Compound; Space group; Case; Functional; Result; measured
Li2TaNbO6; C2; -; PBEsol; "lattice constant a 5.039 Å; lattice constant b 9.595 Å; lattice constant c 5.045 Å; density 5.349 g/cm³; mean distance to the nearest neighbour 1.979 Å; β of the conventional cell 102.4 °"; -
PdNiSi; P31m; copper substitutional on silicon (next to 3 Ni and 6 Pd), site fraction 1/9; LDA; "lattice constant a 6.005 Å; lattice constant c 3.457 Å; mean distance from the doped site to its 9 nearest neighbours 2.502 Å; change in volume per atom 0.067 %"; -
SnC3O8; C2; B substituting for C (site 2 of 2), 1 in 6; PBEsol; "lattice constant a 5.943 Å; lattice constant b 5.963 Å; lattice constant c 6.498 Å; mean distance from the doped site to its 4 nearest neighbours 1.470 Å; change in volume per atom 1.700 %"; -
Cs₂LiGaCl₆; P4/mmm; -; PBEsol; "lattice constant a 5.010 Å; lattice constant c 10.38 Å; density 3.540 g/cm³; mean distance to the nearest neighbour 2.600 Å; mean distance from Ga to its 6 nearest neighbours 2.408 Å"; -
GaSn; I4̄m2; -; PBE; "lattice constant a 5.537 Å; lattice constant c 3.129 Å"; -
CdCl₂ (cadmium chloride); -; sheet; PBEsol; "lattice constant a 3.815 Å; height between the outermost atoms 2.876 Å"; -
WHfSe₂Te₂; P6̄m2; arsenic substitutional on tellurium, site fraction 1/8; r2SCAN+D3(BJ); "lattice constant a 3.494 Å; lattice constant c 13.81 Å; mean distance from the doped site to its 3 nearest neighbours 2.592 Å; change in volume per atom -1.865 %"; -
MoN; P63/mmc; O substituting for N, 6.25% O; PBEsol; "lattice constant a 2.832 Å; lattice constant c 11.34 Å; mean distance from the doped site to its 6 nearest neighbours 2.211 Å; change in volume per atom 0.350 %"; -
Bi₂GeO₅; Cmc2₁; -; r2SCAN; "lattice constant a 15.73 Å; lattice constant b 5.516 Å; lattice constant c 5.401 Å"; a = 15.667, b = 5.493, c = 5.376 Å (diffraction, on the paper's own axes)
wurtzite silicon carbide; -; -; LDA; "lattice constant a 3.056 Å; lattice constant c 5.015 Å; density 3.284 g/cm³; mean distance to the nearest neighbour 1.871 Å; shortest distance between two atoms other than H 1.871 Å"; a = 3.079, c = 5.053 Å (2H wurtzite, single crystal, X-ray diffraction), density 3.2 g/cm³ (2H wurtzite, single crystal, X-ray density, X-ray diffraction)
BaTa₂O₆ (barium metatantalate); Pbam; chlorine substitutional on oxygen (site 2 of 3), 8.33% Cl doping; PBEsol; "lattice constant a 6.133 Å; lattice constant b 11.14 Å; lattice constant c 3.936 Å; mean distance from the doped site to its 2 nearest neighbours 2.556 Å; change in volume per atom 8.143 %"; -
Pb₂CdI₆; P3m1; -; rev-vdW-DF2; "lattice constant a 4.440 Å; lattice constant c 21.09 Å"; -
pyrite-type SnO2; Pa-3; Fe substituting for Sn, 1 in 8; PBE; "lattice constant a 5.114 Å; mean distance from the doped site to its 6 nearest neighbours 1.960 Å; change in volume per atom -3.208 %"; -
gamma-yttrium disilicate; -; -; PBEsol; "lattice constant a 4.710 Å; lattice constant b 10.81 Å; lattice constant c 5.569 Å; β of the conventional cell 95.98 °"; -
Ge2Si3; P-1; -; r2SCAN; "lattice constant a 3.908 Å; lattice constant b 5.523 Å; lattice constant c 10.34 Å"; -
MgO; Fm-3m; As substituting for O, 1 in 16; PBEsol; "lattice constant a 4.325 Å; mean distance from the doped site to its 6 nearest neighbours 2.371 Å; change in volume per atom 8.468 %"; -